Computed values

1. IrTi [Pm-3m]: SevenNet-0 (machine-learned potential) (remark: without LO-TO splitting) highest Γ-point phonon frequency 140 cm-1
2. Si2N2O [Cmc21], +2% uniaxial strain along [100]: LDA (remark: without LO-TO splitting) highest Γ-point phonon frequency 1049 cm-1
3. C11b FeAl2: PBE (remark: without LO-TO splitting) highest Γ-point phonon frequency 455 cm-1
4. indium fluoride [Pm-3m], -3% (110) biaxial strain: PBE (remark: without LO-TO splitting) highest Γ-point phonon frequency 628 cm-1
5. arsenic [Cmce], pressurized to 1 GPa: LDA (remark: without LO-TO splitting) highest Γ-point phonon frequency 253 cm-1 [measured: As (orthorhombic black-phosphorus type, Cmce) at ambient pressure: highest zone-centre phonon = 257.9 cm⁻¹ (polarised Raman spectroscopy)]
6. Au-Ga compound Au2Ga [P6_3/mmc]: MACE-MPA-0 (machine-learned potential) (remark: without LO-TO splitting) highest Γ-point phonon frequency 147 cm-1
7. palladium ditelluride [Pa-3]: PBEsol (remark: without LO-TO splitting) highest Γ-point phonon frequency 170 cm-1
8. WZ indium phosphide: PBEsol (remark: without LO-TO splitting) highest Γ-point phonon frequency 329 cm-1 [measured: InP (zinc blende, F-43m): highest zone-centre phonon = 302 cm⁻¹ (confocal micro-Raman)]
9. orthorhombic perovskite sodium magnesium fluoride: r2SCAN (remark: without LO-TO splitting) highest Γ-point phonon frequency 500 cm-1
10. Ta2CS [R-3m]: PBEsol (remark: without LO-TO splitting) highest Γ-point phonon frequency 713 cm-1
11. CaB2SnO6 [R-3], at 3 GPa: PBEsol (remark: without LO-TO splitting) highest Γ-point phonon frequency 1237 cm-1
12. hexagonal lanthana, -3% (11-20) biaxial strain: PBEsol (remark: without LO-TO splitting) highest Γ-point phonon frequency 452 cm-1 [measured: unstrained La2O3 (P-3m1): highest zone-centre phonon = 408 cm⁻¹ (single crystal, Raman spectroscopy)]
13. sodium scandium titanium oxide (NaScTi2O6) [P4/mmm]: PBEsol (remark: without LO-TO splitting) highest Γ-point phonon frequency 838 cm-1
14. tantalum lead selenide (TaPbSe2) [P-6m2]: rev-vdW-DF2 (remark: without LO-TO splitting) highest Γ-point phonon frequency 271 cm-1
15. NaLiTaNbO6 [C2]: MACE-MPA-0 (machine-learned potential) (remark: without LO-TO splitting) highest Γ-point phonon frequency 735 cm-1
16. cesium barium bromide (CsBa2Br5) [I4/mcm]: PET-OMAD-S (machine-learned potential) (remark: without LO-TO splitting) highest Γ-point phonon frequency 144 cm-1
17. HfSiC2 [P6_3mc], pressurized to 10 GPa: PBEsol (remark: without LO-TO splitting) highest Γ-point phonon frequency 885 cm-1
18. Y-Pd-Cd-Sn compound Y2PdCdSn4 [P4/mmm]: PET-OMat-S (machine-learned potential) (remark: without LO-TO splitting) highest Γ-point phonon frequency 187 cm-1
19. copper aluminum titanium oxide (CuAlTi2O6) [R3]: r2SCAN (remark: without LO-TO splitting) highest Γ-point phonon frequency 727 cm-1
20. Ga6PAs5 [P3m1]: GFN1-xTB (tight binding) (remark: without LO-TO splitting) highest Γ-point phonon frequency 316 cm-1
21. SnSi4C5 [R3m], at 6 GPa: PET-MAD-S 1.6 (machine-learned potential) (remark: without LO-TO splitting) highest Γ-point phonon frequency 956 cm-1
22. ScAlN2 [C2/m], -3% uniaxial strain along [001], other dimensions held: PBEsol (remark: without LO-TO splitting) highest Γ-point phonon frequency 740 cm-1
23. LiCaMg2 [P4/mmm], +2.4% biaxial strain in the (001) plane: MACE-MPA-0 (machine-learned potential) (remark: without LO-TO splitting) highest Γ-point phonon frequency 284 cm-1
24. lanthanum yttrium lutetium oxide (LaYLu2O6) [P-3m1]: MACE-MPA-0 (machine-learned potential) (remark: without LO-TO splitting) highest Γ-point phonon frequency 591 cm-1